When PtCu$_2$Al$_3$ (Fmm2, #42) is calculated with PBE, the volume per atom is 15 Å^3/atom.
We ran PBEsol on YSc3InN5 (R3m) (+0.75% shear strain between [1-100] and [0001]) and found that its elastic strain energy is 0.231 meV/atom and its shear component of the stress tensor is 0.827 GPa.
When TiSi2O6 (C222) (-1% uniaxial strain along [100]) is calculated with PET-OMat-S+D3(BJ) (machine-learned potential), the elastic strain energy is 0.504 meV/atom and the uniaxial stress (tension positive) is -0.910 GPa.
We ran SevenNet-l3i5+D3(BJ) (machine-learned potential) on InGaO$_3$ (R32, #155) (R3 ordering, 75% unlike pairs) and found that its energy relative to the R$\bar{3}$ ordering is 19.08 meV/atom.
We ran HSE06@PBE on SnSi$_5$C$_6$ (P3m1, #156) and found that its calculated bandgap energy is 1.8 eV.
We ran r2SCAN+D3(BJ) on β-germanium(IV) bromide and found that its volume per atom is 34 Å^3/atom. Experimentally, it has a volume of 34.68 Å³/atom (93 K, diffraction).
When K$_3$CoZn$_2$F$_9$ (C2/m, #12) is calculated with PBE+U, the maximum spin magnetic moment on a single atom is 2.810 μ_B.
We ran PBEsol on a freestanding sheet of sodium hexachloroniobate (under an in-plane biaxial strain of -3%) and found that its ionization potential is 7.6 eV.